Computed values

At the DFT (PBEsol) level, Ga3AlN2P2 [P3m1] ((0001)-plane biaxial strain: +1.6%) shows a lattice parameter a of 3.557 Å, a c-axis lattice parameter of 11.57 Å, a density of 4.271 g/cm³, an avg. NN distance rNN of 2.060 Å, a shortest Ga nearest-neighbour distance of 1.951 Å and a longest Ga–neighbour distance in the first coordination sphere of 2.353 Å.

At the PET-OMat-S+D3(BJ) (machine-learned potential) level, CuBiCl4 [C2/m] shows a lowest zone-center optical phonon frequency (negative if imaginary) of -85.22 1/cm.

At the DFT (PBEsol) level, Sn4Ge2Se3Te3 [P3m1] (+4.5% shear strain between [0001] and [11-20]) shows a strain-induced change in total energy of 6.539 meV/atom and a shear stress component of 1.804 GPa.

According to DFT (r2SCAN), YScLi2S4 [C2/m] has an E_form of -2.09 eV/atom.

At the SevenNet-l3i5 (machine-learned potential) level, LiTaO3 [R-3c] shows a lowest zone-center optical phonon frequency (negative if imaginary) of -149.0 1/cm.

According to DFT (PBE), NiCo5Ti4 [P4/mmm] (uniaxial strain ε = +1.6% along [100]) has a c-axis lattice parameter of 14.05 Å, a density of 7.097 g/cm³, an avg. NN distance rNN of 2.530 Å, a shortest Co nearest-neighbour distance of 2.476 Å, a longest Co–neighbour distance in the first coordination sphere of 3.050 Å and an average strain perpendicular to the loading direction of -0.641 %.

At the HSE06@PBE level, Si3C5 [P-43m] ((001)-plane biaxial strain: -1.5%) shows a computed band gap Eg of 2.13 eV.

At the DFT (r2SCAN) level, Si6C4SnGe [P1] (+0.5% biaxial strain in the (001) plane) shows a V/N of 13.8 A^3/atom.

At the r²SCAN+rVV10 level, Mo4SSe5Te2 [Pm] shows a computed band gap Eg of 0.57 eV.

Experiment gives LiIn (β-brass type, Pm-3m) a bulk modulus of 46 GPa (high-pressure phase, zero-pressure value from fit). According to MACE-MPA-0 (machine-learned potential), LiIn [Pm-3m] (on the lattice of RhIn) has an incompressibility of 69 GPa.

At the rev-vdW-DF2 level, Pd2Ag3LiH4 [Amm2] shows a DOS within ~0.2 eV of EF of 0.129 states/eV per atom.

According to DFT (LDA), HfSnS2Se2 [P2/m] has a lowest zone-center optical phonon frequency (negative if imaginary) of 42.29 1/cm.

According to DFT (PBEsol), CdZn3O4 [Cm] (+2% biaxial strain in the (100) plane) (remark: doubtful: the gap is so narrow that the bands may be inverted) has a me* of 0.07 m₀.

At the PET-OMat-S (machine-learned potential) level, Ni4Pt4Ge3Si5 [Pm] (uniaxial strain ε = +2.4% along [010]) shows a V/N of 14.4 A^3/atom.

According to PET-OMat-S (machine-learned potential), LiFeO2 [I41/amd] (remark: doubtful) has a V/N of 9.4 A^3/atom.

At the PW91 level, Pb2ZrTiO6 [Pmm2] shows a V/N of 14.3 A^3/atom.

At the DFT (r2SCAN) level, SiSn [Cm] (uniaxial strain ε = +1.5% along [010]) shows a longest Sn–neighbour distance in the first coordination sphere of 2.825 Å and an average strain perpendicular to the loading direction of -0.312 %.

At the DFT (PBE) level, RbAlSiO4 [P63] (on the lattice of KAlSiO4) shows a directional harmonic mean hole mass ⟨1/mh*⟩⁻¹ of 1.960 m₀.

When Au (Fm-3m) is measured, the melting point is 1063 °C (bulk). At the DFT (PBEsol) level, Au shows a DOS within ~0.2 eV of EF of 0.284 states/eV per atom, an average Fermi velocity of 13.35 10⁵ m/s and a Tm of 1080 K.

At the DFT (PBE) level, MoHfN2 [P-3m1] shows a density of states at the Fermi level of 0.244 states/eV per atom and an average Fermi velocity of 3.894 10⁵ m/s.

According to rev-vdW-DF2, MnGeSSe [Pm] has a DOS within ~0.2 eV of EF of 0.240 states/eV per atom, a spin polarisation in the vicinity of the Fermi level of 5.94 % and a maximum site-projected spin moment of 4.282 μ_B.

At the PET-MAD-S 1.6+D3(BJ) (machine-learned potential) level, SnHfF8 [P2] (remark: without LO-TO splitting) shows a highest-frequency Γ mode without LO–TO splitting of 561 1/cm.

At the DFT (PBEsol) level, Ta2HfC2Si [P-3m1] (at p = 10 GPa) shows a DOS within ~0.2 eV of EF of 0.547 states/eV per atom.

According to MACE-MPA-0 (machine-learned potential), Si2As3PO14 [P1] has a V/N of 10.9 A^3/atom.

At the DFT (LDA) level, Li3As [P6/mmm] shows a lowest zone-center optical phonon frequency (negative if imaginary) of 78.26 1/cm.

According to DFT (LDA), ellisite (Tl3AsS3) [R3m] has a computed direct band gap of 1.019 eV.

In the lab, unstrained TiN (Fm-3m) shows a volume of 9.49 Å³/atom (diffraction). According to TPSS, TiN (uniaxial strain ε = -2.4% along [111]) has a V/N of 9.5 A^3/atom.

At the DFT (r2SCAN) level, In3AlP2As2 [Pm] (remark: doubtful: it includes the strain energy of another functional's geometry) shows an E_form of -0.45 eV/atom.

According to MACE-MPA-0 (machine-learned potential), YLa5O9 [P3m1] has a V/N of 16.1 A^3/atom.

According to vdW-DF-C09, Mo2Se3Te [P3m1] (uniaxial strain ε = -1% along [11-20]) (remark: doubtful) has a me* of 0.56 m₀.

At the MACE-MPA-0 (machine-learned potential) level, MnCoOS [Cm] (remark: doubtful: it relaxed to a cell whose proportions differ from the given one's by over 8%) shows a G_VRH of 13.75 GPa, a Young's modulus (Voigt–Reuss–Hill average) of 39.21 GPa, a highest Gamma-point phonon wavenumber of the calculated cell of 433.4 1/cm, a VRH Poisson's ratio of 0.426, a longitudinal wave speed cL in a polycrystal of 4.931 km s⁻¹ and a S-wave velocity of the polycrystalline material of 1.770 km s⁻¹.

At the optB88-vdW level, Ti2NbMoO8 [C2/m] (at p = 4 GPa) shows a V/N of 11.0 A^3/atom.